crystal; symmetry; system; theory; remark; result; measured
rhombohedral NiTiSi4; R-3m; neutral Ni antisite on the Si site (Ni_Si) (10-fold site), 24-atom supercell; DFT (PBE); -; "average nearest-neighbor outward relaxation at the defect site -0.024 Å; displacement d_max of the most displaced host atom 0.105 Å"; -
monoclinic hafnium tetraiodide; P2/c; -; hybrid DFT (HSE06); -; computed band-gap energy 2.86 eV; -
VCr2O6; P42/mnm; (001) surface, 4.3 Å film; DFT (PBEsol); -; "average nearest-neighbor distance ⟨dNN⟩ 1.803 Å; extent of the slab's atomic coordinates along the surface normal 2.812 Å; minimum atomic pair distance r_min 1.784 Å"; -
Ta2NbC3; C2/m; -; PET-OMAD-S (machine-learned potential); -; "Hill-averaged shear modulus GH 149.7 GPa; E_Hill 384.7 GPa; Poisson's ratio (Hill) 0.284; longitudinal sound speed in the polycrystalline material 6.338 km s⁻¹; aggregate shear-wave velocity VS 3.478 km s⁻¹; Debye temperature from elastic constants 519.5 K"; -
Mg2AsI; R3m; -; DFT (PBEsol); -; compression modulus 24 GPa; -
orthorhombic tungsten tetraboride; Immm; -; DFT (PBEsol); -; density of states within about 0.4 eV of the Fermi energy 0.104 states/eV per atom; -
monoclinic Ag2NaLiO2; C2/c; substitutional Pb impurity at the Li site (Pb_Li), site fraction 1/4; DFT (PBE); -; "a-axis lattice constant 11.73 Å; unit cell dimension b 5.989 Å; cell parameter along the c axis 6.042 Å; average nearest-neighbor distance at the 4-coordinate dopant site 2.500 Å; atomic volume change ΔΩ/Ω0 5.790 %"; -
In2SeS; Pm; sheet, 1 layer; HSE06@PBE; -; computed band-gap energy 2.47 eV; -
tetragonal Zr2CN (110); P4/mmm; film thickness 11.6 Å; AM05; -; density of states within about 0.2 eV of the Fermi energy 0.240 states/eV per atom; -
monoclinic AlGa3O6; Cm; neutral Al antisite on the Ga site (Al_Ga) (site 3 of 3), 30-atom supercell; HSE06@PBE; -; "computed widest gap in the density of states around EF 4.328 eV; computed occupied-unoccupied gap 4.328 eV"; Al0.5Ga1.5O3 (alloy, monoclinic beta, C2/m): band gap = 5.15 eV (film, XPS energy loss onset)
1T-TiSSe; P3m1; free-standing 2D crystal, 2 monolayers; rev-vdW-DF2; -; "average nearest-neighbor distance ⟨dNN⟩ 2.460 Å; vertical distance between the top and bottom atoms 8.879 Å; average layer spacing d_avg 5.902 Å"; -
trigonal SnGe6Si; P3m1; neutral Ge-site vacancy (V_Ge) (site 2 of 6), 32-atom supercell, referenced to the pure elements; DFT (PBEsol); doubtful; ΔEf 2.15 eV; -